Computed values

| Formula | Space group | Case | Method | Remark | Result | experiment |
|---|---|---|---|---|---|---|
| Ba₃Ge₂N₂ | P2₁/m, No. 11 | - | r²SCAN | - | incompressibility 45 GPa | - |
| spinel silver(I) molybdate | - | - | an optimally tuned hybrid with spin-orbit coupling | - | calculated band gap 5.00 eV | optical gap = 3.38 eV (the highest of five samples, the lowest being 3.30 eV, at an unstated temperature, by diffuse reflectance, on a powder) |
| SbAs₂Se₆ | C2/c, No. 15 | (201̄) face | r²SCAN | - | surface energy σ 0.11 J/m² | - |
| β-cadmium diphosphide | P4₃2₁2, No. 96 | Cu substituting for Cd | the study of a defect (r2SCAN, against HSE06's band edges) | - | ΔHf of the defect at EF = E_VBM + Eg/2 in its most favorable growth limit 0.35 eV; ΔHf of the defect at EF = E_VBM + Eg/2 on its energetically preferred site, in its most favorable growth limit 0.35 eV | - |
| Ca23Ge4TeO32 | Amm2 | - | r²SCAN | - | incompressibility 112 GPa | - |
| Mg₂Y Laves phase | - | - | r²SCAN | - | D_calc 2.93 g/cm3; energy above the lowest-energy combination of other phases -7 meV atom⁻¹; cohesive energy 2.63 eV/atom; Fermi-level density of states 0.90 per eV per atom | - |
| CoFe₂B₂ | Cmmm, No. 65 | (111) face, slab: large | r²SCAN | - | fluorine adsorption energy calculated with the r²SCAN functional -0.665 eV | - |
| BiVO₄ (bismuth orthovanadate) | Pbcn, No. 60 | - | r2SCAN, for its lowest face | - | γs 0.34 J/m²; ionization potential of the surface 7.70 eV | - |
| AuAg₇Pd₄ | P1̄, No. 2 | - | r2SCAN+rVV10 | - | average volume per atom 16.1 Å³ per atom | - |
| 8H-SiC | P63mc | Co on Si's site | r2SCAN, against HSE06's band edges | - | donor transition level below the conduction band minimum 1.30 eV; defect acceptor level above the valence band edge 1.79 eV; energy separation between the deepest defect level and the nearest band edge 1.30 eV; peak emission energy Eem of the defect 1.08 eV; defect capture barrier Eb (classical) 1.09 eV | - |
| W₂Ag₃Na₃O₆F₆ | R3̄, No. 148 | (21̄1̄3) face | r2SCAN+rVV10 | perhaps lowered by a distortion | surface energy σ 0.74 J/m² | - |
| ZnLi₂SiTe₄ | I4̄2m, No. 121 | - | HSE | - | average volume per atom 28.9 Å³ per atom | - |
| AuLa₄Ge₃ | Pmm2, No. 25 | - | r²SCAN | - | calculated band gap 0.00 eV | - |
| Al₂BiSe₄ | P4/nnc, No. 126 | - | r2SCAN+rVV10 | - | elongation ratio of the Wulff shape 1.88; flatness of the crystal's equilibrium form 1; largest {hkl} Wulff area fraction 39 %; average surface energy γ_avg of the Wulff particle 0.45 J/m²; 5 nm particle formation energy -0.754 eV/atom; equilibrium crystal shape (ECS) sphericity Ψ 0.90 | - |
| Ni | Fm-3m | (331) surface | r²SCAN | - | work function 4.48 eV | Ni (Fm-3m): work function = 4.9 eV (photoelectric) |
| Cu₁₀BaP₄ | C2/m, No. 12 | O interstitial defect | GGA-PBEsol | - | O binding energy (one added atom) 1.85 eV; relaxation volume Ω_rel of an interstitial oxygen atom 12.2 Å3; net spin moment change of the simulation cell after inserting one oxygen atom 0.00 μ_B | - |
| V3Ni | Pm-3n | - | r²SCAN | - | D_calc 7.03 g/cm3; energy above the lowest-energy combination of other phases -41 meV atom⁻¹; cohesive energy 4.84 eV/atom; Fermi-level density of states 0.96 per eV per atom | - |
| ZrTi3As2 | I4mm | (110) surface | r²SCAN | - | surface energy σ 1.76 J/m² | - |
| Hg₂GeTe₄ | I4̄, No. 82 | - | r2SCANh | - | average volume per atom 33.4 Å³ per atom | - |
| TaYGe | P4/nmm, No. 129 | - | LDA | - | G-modulus 37 GPa; modulus of elasticity in tension 101 GPa | - |
| Pr₆SiP₄ | Cmcm, No. 63 | - | r2SCAN+rVV10 | - | formation energy from the elements -1.46 eV/atom | - |
| Ga₇MnAg₈O₁₆ | C2/m, No. 12 | - | r²SCAN | - | highest zone-centre vibrational wavenumber excluding the longitudinal-optical (LO) shift 692 1/cm | - |
| LiTlTi₄P₆O₂₄ | R3̄, No. 148 | gap: HSE06, wavelength: 589, thickness: 500 | an independent-particle absorption spectrum (r2SCAN, shifted to HSE06's gap) | - | calculated offset of the absorption edge above Eg 0.05 eV; index of refraction n for 589 nm light 1.94; Δn(589 nm) 0.044 | - |
| Zr₁₅AgO₃₂ | P1, No. 1 | - | r²SCAN | - | incompressibility 170 GPa | - |